Calculated properties

According to LDA, zinc-blende cadmium selenide (F-43m, #216) (uniaxial strain ε = +1.5% along [111]) has a calculated bandgap of 0.2 eV. Measurements on unstrained CdSe (zincblende, F-43m) find a band gap of 1.7 eV (300 K).
At the LDA level, HfZrO4 (P-4m2) (+1.5% shear strain between [001] and [110]) shows a calculated bandgap of 4.2 eV.
At the r2SCAN+rVV10 level, zinc-blende beryllium selenide (F-43m, #216) (ε_biax = +0.5% in the (001) plane) shows a calculated bandgap of 3.0 eV. When unstrained BeSe (F-43m) is measured, the band gap is 4.2 eV.
At the SCAN level, Hf5Pd3 (P4/mmm, #123) shows a calculated bandgap of 0.0 eV.
According to vdW-DF3-opt2, molybdenum diselenide (P-6m2, #187) has a calculated bandgap of 1.2 eV. As measured, MoSe2 (P-6m2) has an optical gap of 1.63 eV (film, 1 layer, 8 K, photoluminescence).
According to PBEsol0+SOC, PbSn2ZnSe2S2 (Cm, #8) has a calculated bandgap of 1.6 eV.
At the HSE06 level, BaCaScTaO6 (F-43m, #216) shows a calculated bandgap of 4.7 eV.
According to HISS, Hf2ZrCuN (P4/mmm, #123) has a calculated bandgap of 0.0 eV.
According to HSE06, TiAuAl (P-62m, #189) has a calculated bandgap of 0.0 eV.
According to B3LYP, ordered Cd0.25Zn0.75S (Amm2, #38) (ε_biax = +0.8% in the (001) plane) has a calculated bandgap of 3.1 eV. Experimentally, Cd0.25Zn0.75S (alloy, P63mc) has a band gap of 3.2 eV (film, optical absorption).
According to GGA-PBEsol, SrMgSe4 (I222) has a calculated bandgap of 0.8 eV.
At the LAK level, RuGe (Pm-3m, #221) shows a calculated bandgap of 0.0 eV. Experiment gives RuGe (B20 cubic, P213) a band gap of 0.15 eV (ceramic, electrical resistivity).